Calculated properties

Within r2SCAN+D3(BJ), GeTi2SiSb2 (P-4m2) is found to have a density of electronic states g(E) within roughly 0.2 eV on either side of the Fermi level of 0.420 states/eV per atom.
Within DFT-LDA, ordered Ga0.75Al0.25N (Amm2, no. 38) (under uniaxial strain of +1.5% in the [001] direction) is found to have a calculated direct band gap of 2.305 eV. In experiments on Ga0.75Al0.25N (alloy, P63mc), the band gap is 3.95 eV (film, 106 nm, 300 K, spectroscopic ellipsometry).
2H-AlAuO2 (P6_3/mmc, no. 194) was studied in hybrid DFT (HSE06), where its frequency of the lowest Γ-point optical mode (negative values denote imaginary frequencies) equals 60.23 cm^-1.
VBaO2H (P4/mmm, no. 123) was studied in AM05, where its density of electronic states g(E) within roughly 0.2 eV on either side of the Fermi level equals 0.402 states/eV per atom, its spin polarization P close to the Fermi level equals 50.05 % and its maximum local spin moment equals 1.641 μB.
GaIn2Y2N5 (R-3m, no. 166) ((10-10)-plane biaxial strain: -2.25%, cell clamped out of plane) was studied in r2SCANh, where its calculated direct band gap equals 2.805 eV, its strain energy per atom equals 18.80 meV/atom and its direction-averaged in-plane stress σ_ip (positive for tension) equals -11.20 GPa.
Within DFT (PBEsol), Zn2Ag4Si2Se7S (P1, no. 1) is found to have a density of 5.418 g cm⁻³, a mean NN distance of 2.346 angstrom, an a of 6.623 angstrom, a unit cell dimension b of 6.848 angstrom, a unit-cell parameter c of 8.131 angstrom and a S–neighbour distance averaged over the 4 closest atoms of 2.365 angstrom.
Within rVV10, SnZrSe4 (P2/m, no. 10) is found to have a bulk modulus B_0 of 35 GPa.
Within hybrid DFT (HSE06), In2TaNbO8 (P2) (-0.75% biaxial strain in the (010) plane) is found to have a calculated bandgap energy of 5.03 eV.
Within hybrid DFT (HSE06), AgPdZn3 (C2/c, no. 15) is found to have a density of electronic states g(E) within roughly 0.2 eV on either side of the Fermi level of 0.237 states/eV per atom.
yttrium dialuminide (P6/mmm, no. 191) (biaxially strained by -1% in the (0001) plane) was studied in hybrid DFT (HSE06) (remark: without LO-TO splitting), where its highest optical phonon frequency at Γ equals 383 cm^-1.
Within AM05, Ti2Ru3PtAl2 (I-4m2) is found to have a density of electronic states g(E) within roughly 0.2 eV on either side of the Fermi level of 0.080 states/eV per atom.
Within r2SCAN+D3(BJ), InSb (P4/nmm) is found to have a frequency of the lowest Γ-point optical mode (negative values denote imaginary frequencies) of 48.08 cm^-1.
Within PET-OMAD-S (machine-learned potential), ordered Hf0.5Zr2.5As4 (I-4, no. 82) is found to have an average volume per atom of 18.9 Å³/atom.
Al5PAsSb3 (Imm2, no. 44) was studied in DFT (r2SCAN) (remark: doubtful), where its ε_∞ (isotropic average) equals 9.410 and its mean long-wavelength refractive index equals 3.068.
Co4AuSc (F-43m, no. 216) was studied in DFT-LDA, where its density of electronic states g(E) within roughly 0.2 eV on either side of the Fermi level equals 1.397 states/eV per atom, its spin polarization P close to the Fermi level equals -79.21 % and its maximum local spin moment equals 1.454 μB.
SnSc2P (Cmcm, no. 63) was studied in DFT (PBEsol), where its density of electronic states g(E) within roughly 0.2 eV on either side of the Fermi level equals 0.395 states/eV per atom, its G_Hill equals 48.68 GPa, its Young's modulus (Voigt–Reuss–Hill average) equals 122.9 GPa, its Poisson's ratio from the Hill-averaged bulk and shear moduli equals 0.262, its longitudinal sound velocity v_l (polycrystalline) equals 5.614 km s⁻¹ and its polycrystalline transverse sound velocity equals 3.187 km s⁻¹.
Within DFT (PBEsol), In2Al5As4Bi3 (R3m, no. 160) (under uniaxial strain of -0.8% in the [1-100] direction) is found to have a calculated bandgap energy of 0.00 eV.
Within SOGGA, CoHfP (P-62m, no. 189) is found to have a density of electronic states g(E) within roughly 0.2 eV on either side of the Fermi level of 0.575 states/eV per atom.
In4Co (I4/mmm, no. 139) was studied in DFT (r2SCAN), where its density of electronic states g(E) within roughly 0.4 eV on either side of the Fermi level equals 0.768 states/eV per atom and its max. Γ phonon freq. (computed cell) equals 200.6 cm^-1.
LaTlTe2 (R3m, no. 160) was studied in DFT (PBEsol), where its effective mass of electrons equals 0.57 m0.
Within r2SCAN+rVV10, GaNiMo2 (F-43m, no. 216) is found to have a formation energy from the elements of 0.08 eV/atom.
Within optB88-vdW, MoTi2GeSi5 (C2, no. 5) is found to have a density of electronic states g(E) within roughly 0.2 eV on either side of the Fermi level of 0.309 states/eV per atom.
Sc5LuN6 (P-3m1, no. 164) was studied in hybrid DFT (HSE06), where its calculated direct band gap equals 1.877 eV.
Au3Na2KSbP (R3m, no. 160) (biaxially strained by +1.6% in the (0001) plane) was studied in DFT (r2SCAN), where its average volume per atom equals 25.5 Å³/atom.
La3As2Se (Immm, no. 71) (at the lattice parameters of La3As2S) was studied in SevenNet-0 (machine-learned potential), where its frequency of the lowest Γ-point optical mode (negative values denote imaginary frequencies) equals 65.37 cm^-1.
Within BEEF-vdW, InCd2AuSe4 (Cm, no. 8) (remark: without LO-TO splitting) is found to have a highest optical phonon frequency at Γ of 197 cm^-1.
SnSr2Ba3S6 (C2, no. 5) was studied in hybrid DFT (HSE06) (remark: doubtful: it includes the strain energy of another functional's geometry), where its formation energy from the elements equals -1.97 eV/atom.
Pt2W (I4/mmm, no. 139) (at the lattice parameters of TaPt2) was studied in r2SCAN+SOC, where its density of electronic states g(E) within roughly 0.2 eV on either side of the Fermi level equals 0.542 states/eV per atom and its average v_F equals 2.319 10⁵ m/s.
Al4ZrY (F-43m, no. 216) was studied in rSCAN, where its density of electronic states g(E) within roughly 0.2 eV on either side of the Fermi level equals 0.337 states/eV per atom.
ordered Sn0.1Si0.9 (I-4, no. 82) (at the lattice parameters of GeSi9) was studied in DFT (r2SCAN) (remark: without LO-TO splitting), where its highest optical phonon frequency at Γ equals 531 cm^-1.
Within hybrid DFT (HSE06), Sn2TiBa3O9 (P-3m1, no. 164) is found to have an effective mass of electrons of 0.38 m0.
PdBaP (P6_3/mmc, no. 194) was studied in EV93 (remark: doubtful), where its density of electronic states g(E) within roughly 0.2 eV on either side of the Fermi level equals 0.615 states/eV per atom.